Computed values

Within SevenNet-0 (machine-learned potential), BaCaBi [I4/mmm] is found to have a bulk elastic modulus of 18 GPa.

antifluorite Na2S [Fm-3m] (-0.5% isotropic strain within the (001) plane) was studied in PBE+D3(BJ), where its volume equals 22 Å3/atom. Measurements on unstrained Na2S (Fm-3m) find a volume of 23.39 Å³/atom (diffraction).

Within GGA-PBEsol, Ba1 O6 Ta3 [R3m] is found to have a ρ of 10.57 g/cm^3, a mean nearest-neighbour distance of 2.113 Å, a lattice parameter along the a axis of 12.18 Å, a length of lattice vector c of 2.848 Å and a mean distance between the tantalum site and the 6 closest atoms of 2.111 Å.

Fe2 In1 O4 [R-3m] (+3% isotropic strain within the (0001) plane) was studied in PET-OMat-S (machine-learned potential), where its total energy per atom referenced to zero strain equals 16.96 meV per atom and its average of the two in-plane principal stresses (tension taken as positive) equals 7.024 GPa.

Within GFN1-xTB (tight binding), As4 In5 N1 [Cm] (remark: without LO-TO splitting) is found to have a highest phonon wavenumber at q = 0 (without LO–TO splitting) of 420 cm^-1.

O6 Th1 Ti2 [C2/c] was studied in r²SCAN, where its ε_s equals 34.

Re1 S3 Te1 W1 [P21/m] was studied in r²SCAN (remark: doubtful: it includes the strain energy of another functional's geometry), where its formation enthalpy equals -0.5 eV/atom.

Within GGA-PBEsol, BN [Fmm2] (+2.4% biaxial strain in the (010) plane, other dimensions held) is found to have a calculated electronic band gap of 3.2 eV. When unstrained BN (phase not stated) is measured, the band gap is 6.4 eV (300 K, indirect).

Within HSE, As2 Ga2 In3 P3 [Imm2] (-1.5% isotropic strain within the (010) plane) is found to have a calculated minimum vertical band gap of 1.432 eV.

Within MACE-MPA-0+D3(BJ) (machine-learned potential), ordered Mg0.5Zn0.5O [Cm] is found to have a formation enthalpy of -2.2 eV/atom.

Within GGA-PBE, Au1 In1 O1 [Cmme] is found to have a volume of 22 Å3/atom.

Al2 Ga3 N6 Sb1 [P3m1] was studied in GGA-PBE, where its formation enthalpy equals -0.5 eV/atom.